First-principles data

At the r²SCAN level, OSc<sub>2</sub>(01-12) (No. 164) shows a work function Φ of 2.87 eV.
According to r²SCAN, Ba<sub>4</sub>Ir<sub>2</sub>O<sub>9</sub> (No. 150) (remark: the magnetic order is undecided) has a largest site-resolved magnetic moment of 0.82 μ_B, a volume magnetization μ<sub>0M</sub> of 0.00 T and an energetic preference for ferromagnetism over the lowest-lying alternative ordering of -2 meV per magnetic atom.
At the G0W0 with spin-orbit coupling level, CdMgS<sub>2</sub> (No. 115) shows a calculated band gap of 3.77 eV.
According to HSE06, InN<sub>2</sub>Sc (No. 26) has a ΔH<sub>f</sub> of -0.85 eV atom⁻¹.
At the r²SCAN level, CaCu5-type Fe<sub>5</sub>Y(10-10) shows an adsorption energy E<sub>ads</sub> of O at the r2SCAN level of -2.759 eV.
According to r²SCAN, Si<sub>3</sub>Ta<sub>4</sub>V(211) (No. 140) has a work function Φ of 4.35 eV.
At the HSE06 level, Ga<sub>2</sub>GeO<sub>5</sub> (No. 62) shows a calculated minimum direct band gap of 4.43 eV and a calculated fundamental gap including spin–orbit effects of 4.42 eV.
At the r²SCAN level, O<sub>8</sub>SiZr<sub>3</sub> (No. 121) shows a surface oxygen vacancy formation energy of 5.72 eV.
At the r2SCAN+rVV10 level, the (100) surface of MgB12C2 (Imma) (atoms: as cut) shows a semi-local DFT ionization potential (IP) of 6.53 eV and a semilocal EA of 4.15 eV.
According to r²SCAN, Sr18Co12O35 (P1) has an average volume per atom of 13.8 Å3/atom.
At the r²SCAN level, Fe<sub>8</sub>Ga(11-26) (No. 148) shows a surface energy σ of 2.48 J m-2.
At the RPBE level, the (211) surface of YMg4Ga2 (P42/mnm) (remark: on (211), next to Mg and Y) shows a RPBE energy of H<sub>2</sub> fragments coadsorbed on neighboring sites of -0.40 eV.
At the r2SCAN+rVV10 level, MnRhBi2Sb (Cmmm) shows an average volume per atom of 24.2 Å3/atom.
According to r²SCAN, B<sub>2</sub>HfNi<sub>2</sub>(103) (No. 139) (NSP calculation) has a work function Φ of 4.31 eV.
At the r2SCAN+rVV10 level, Ag<sub>3</sub>BaSb<sub>2</sub> (No. 12) shows a shear modulus G of 17 GPa and an E of 47 GPa.
According to PBEsol, GeNZr<sub>2</sub>(21-30) (No. 194) has a surface energy σ of 1.79 J m-2.
At the RPBE level, In2BiTe (R-3m) (face: (1 0 4)) (remark: on (10−14)) shows a zero-charge potential calculated with the RPBE functional of -0.59 V and an EDL capacitance calculated with the RPBE functional of 15.4 μF/cm².
According to r2SCAN+rVV10, BiCaSe<sub>4</sub>Y(111) (No. 10) has an ionization energy of 4.82 eV.
According to r²SCAN, Na<sub>3</sub>Pd(100) (No. 225) has a surface energy σ of 0.39 J m-2.
At the r²SCAN level, Ni<sub>3</sub>O<sub>6</sub>Tl (No. 12) shows a ΔH<sub>f</sub> of -0.96 eV atom⁻¹.
According to r²SCAN, C<sub>7</sub>Ti<sub>8</sub> (No. 225) has a shear modulus G of 177 GPa and an E of 426 GPa.
At the HSE06 level, 4H-silicon carbide shows a frequency of the most intense Raman mode above 50 cm⁻¹ calculated with HSE06 of 792 cm^-1, a Raman scattering efficiency of the strongest peak above 50 cm⁻¹ (HSE06) of 58.7 10⁻⁹ per cm and steradian, a total Raman dS/dΩ (HSE06, non-LO modes with ω > 50 cm⁻¹) of 156.9 10⁻⁹ per cm and steradian, a fraction of the total integrated Raman intensity in the strongest peak (HSE06) of 37 % and a highest Γ-point phonon frequency without LO–TO splitting (HSE06) of 943 cm^-1. In experiments on SiC (3C (zinc blende), F-43m), the highest zone-centre phonon is 797.5 cm⁻¹ (292 K, FTIR reflectance).
At the r2SCAN+rVV10 level, neutral Va<sub>Se</sub> in GaSeSi (No. 166) (Se-rich conditions) shows an E<sub>f</sub> of 3.37 eV.
According to HSEsol, Cd<sub>16</sub>Mg<sub>7</sub>PbS<sub>8</sub>Se<sub>16</sub> (No. 6) has a ΔH<sub>f</sub> of -0.93 eV atom⁻¹.